Calculated properties

r²SCAN predicts that SrNiRuGe2 [No. 119] (biaxial ε_∥ = -3%, (001) plane) has a lattice parameter along the a axis of 3.955 Å, a unit-cell edge length c of 11.71 Å, a ρ of 7.119 g cm⁻³, a nearest-neighbor distance averaged over all atoms of 2.546 Å, a min. Ru–1NN distance of 2.375 Å and a maximum distance from Ru to its first-shell neighbors of 2.375 Å. GGA-PBEsol gives NiCN2 [P-6m2] (at 16 GPa) a volume strain ε_V of -11.41 %. PBEsol+D3(BJ) gives ordered InP0.8Sb0.2 [No. 119] a volume per atom of 26.8 Å³/atom. Measurements on unstrained SiO2 (P3221) find a volume of 12.56 Å³/atom (298 K, diffraction). Tersoff (force field) gives β-cristobalite SiO2 [I-42d] (+1% uniaxial strain along [100]) a volume per atom of 16.0 Å³/atom. r2SCAN+D3(BJ)-ATM predicts that ScAlO3 [P21/m] (+3% biaxial strain in the (100) plane) has a static k value of 10.5. PET-MAD-S 1.6 (machine-learned potential) predicts that Cs2TeF4Cl2 [No. 139] has a G_Hill of 4.38 GPa, a Young's modulus (Voigt–Reuss–Hill average) of 11.99 GPa, a ν_H of 0.368, a longitudinal sound speed in the polycrystalline material of 2.522 km/s, a shear sound speed (polycrystalline) of 1.152 km/s and a Debye temperature derived from elastic moduli of 124.2 K. HISS gives Ag3BiSe4 [No. 12] a DOS within ~0.2 eV of E_F of 0.261 states/eV per atom. rev-vdW-DF2 gives Ba2AgAuO4 [No. 12] a volume per atom of 18.6 Å³/atom.